Computed values

According to RPBE, the monoclinic Pd₅B₂(110) surface in C2/c has an E_vac − EF of 4.39 eV.
According to DFT (r2SCAN), the tetragonal CoPdP(101) surface in P4/nmm (NM calculation) has an E_vac − EF of 4.70 eV.
According to DFT (r2SCAN), the (001) surface of YNi2In in Pmma (no spin) has an E_vac − EF of 4.00 eV.
According to DFT (r2SCAN), the orthorhombic YNi₂Si(201) surface in Pnma (NM calculation) has an E_vac − EF of 3.70 eV.
According to DFT (r2SCAN), the tetragonal Li₄Ag₄In(101) surface in I4/mmm has an E_vac − EF of 3.15 eV.
According to DFT (r2SCAN), the tetragonal PdPt₈(301) surface in I4/mmm has an E_vac − EF of 5.66 eV.
At the DFT (r2SCAN) level, the (110) surface of Zr2PtSi2 in Immm shows an E_vac − EF of 4.72 eV.
At the DFT (r2SCAN) level, the orthorhombic TiCu₃Zn(100) surface in Cmcm shows an E_vac − EF of 4.45 eV.
According to DFT (r2SCAN), the hexagonal Er₃GeN₂(101̄0) surface in P6₃/mmc has an E_vac − EF of 2.67 eV.
At the DFT (r2SCAN) level, the Cr3Si-type V₃As(111) surface shows an E_vac − EF of 3.93 eV.
According to DFT (r2SCAN), the orthorhombic TbNiGe₂(110) surface in Cmcm (NM calculation) has an E_vac − EF of 3.42 eV.
According to DFT (r2SCAN), the orthorhombic ScWSi(210) surface in Pnma has an E_vac − EF of 4.35 eV.
At the DFT (PBEsol) level, the (011) surface of Ir2Si in Pnma shows an E_vac − EF of 5.02 eV.
According to DFT (r2SCAN), the orthorhombic MoBe(130) surface in Cmcm has an E_vac − EF of 4.59 eV.
At the DFT (r2SCAN) level, the (010) surface of Y7Al2Te2 in Imm2 shows an E_vac − EF of 3.47 eV.
At the DFT (r2SCAN) level, the (001) surface of Sc in Fm-3m shows an E_vac − EF of 2.83 eV. When Sc (P63/mmc) is measured, the work function is 3.5 eV.